Computed values

MoI₂F₆ (Cmmm)
functional: optB86b-vdW
net magnetic moment μ: 0.00 μ_B/atom

Ta2Si2CN4 (P-6m2)
functional: r2SCAN+rVV10
E_f: -1.00 eV/atom

Cs₇CdBC₅₇ (Pm)
functional: r2SCAN
mass density: 3.06 g cm⁻³
energy above the lowest-energy combination of other phases: 17 meV atom⁻¹
cohesive energy: 6.82 eV/atom
density of states at the Fermi energy: 0.25 per eV per atom

CrB-type calcium monosilicide, compare: elements
functional: BEEF-vdW
BEEF-vdW formation energy: -0.523 eV/atom
σ(ΔE_f) over the BEEF-vdW ensemble: 0.093 eV/atom
measured: formation enthalpy = -99.21 kJ/mol (powder, 298 K, Knudsen effusion mass spectrometry and microbalance)

SrPtP₂ (Cmcm)
functional: PET-OMAD, Reuss's bound at 300 K (on a structure that the potential relaxed and DFT didn't)
K_R (300 K, MLIP): 39 GPa

RbKCaAuBi (P4/nmm)
functional: r2SCAN
E_f: -0.61 eV/atom

Cu₃I₄ (P4̄3m)
functional: r2SCAN+D4
net magnetic moment μ: 0.00 μ_B/atom

Ca₂ScAsO₆ (P2₁/c)
functional: r2SCAN, of the electrons alone, at long wavelengths
real part of the refractive index: 2.003
Δn: 0.007

Th₃RuAl₃Si₂ (P6̄2m)
functional: r2SCAN
mass density: 8.16 g cm⁻³
cohesive energy: 5.59 eV/atom
density of states at the Fermi energy: 0.516 per eV per atom

Pt₇Sn₃Se₁₂ (Pm)
functional: r2SCAN
net magnetic moment μ: 0.00 μ_B/atom

YCoNi2B2 (Cmmm)
functional: PBE
E_f: -0.48 eV/atom

PtCuSi (Pnma)
functional: isotropic Eliashberg theory in r2SCAN
T_c (isotropic Migdal–Eliashberg): 0.5 K

Cs₃Cd₄As₄ (I4/mmm)
functional: r2SCAN
E_f: -0.47 eV/atom

Mg₂H₂Te (P3̄m1)
functional: HSE06
calculated band gap: 1.52 eV

KNa₃Cl₄ (Pm3̄m)
functional: r2SCAN+rVV10
remark: without LO-TO splitting
highest Γ-point phonon frequency: 259 1/cm

WCI₂ (Imm2)
functional: r2SCAN+rVV10
mean atomic volume: 26.1 Å³ per atom